First-principles data

When trigonal Cs3PrSb2O6 (P-3m1) is calculated with r²SCAN, the density is 5.21 g/cm³ and the energy above competing phases is -40 meV/atom.
Experimentally, HfSe2 (P-3m1) has a smallest direct gap of 2.02 eV (1T, reflectivity). When 1T-hafnium(IV) selenide (P-3m1) is calculated with evGW0 from r2SCAN, the least direct gap by evGW0 is 2.52 eV.
We ran r2SCAN+D4 on monoclinic TaXe<sub>15</sub>N<sub>16</sub>H<sub>16</sub>O<sub>48</sub>F<sub>32</sub> (Cm) (remark: the magnetic order is undecided) and found that its largest atomic moment is 0.37 μB, its magnetisation is 0.01 T and its lead of parallel spins over the best other order is 0.0 meV per magnetic atom.
We ran r²SCAN on trigonal Ti<sub>8</sub>O (P-3m1) and found that its calculated band gap is 0.00 eV.